Simulation summary

| crystal | symmetry | system | method | remark | result | measured |
|---|---|---|---|---|---|---|
| BaSrFeRuO₆ | F4̄3m, no. 216 | 1/1 superlattice | DFT-LDA | not the ground state | magnetic moment 0.60 Bohr magnetons per atom | - |
| Ca₂Pt₂Zn | Immm, no. 71 | - | hybrid DFT (HSE06) | - | formation energy -0.94 eV atom⁻¹ | - |
| Hf2FeIr | Fm-3m | - | DFT (PBEsol) | - | formation energy -0.67 eV atom⁻¹ | - |
| USbTe | P4/nmm | - | DFT (PBEsol) | - | D(E) averaged from about 0.4 eV below to about 0.4 eV above EF 2.162 states/eV per atom; spin polarization P close to the Fermi level 86.38 %; largest single-site spin moment (m_max) 2.280 μ_B | ordered moment 1.93 μB (tetragonal P4/nmm, single crystal, for U, magnetization) |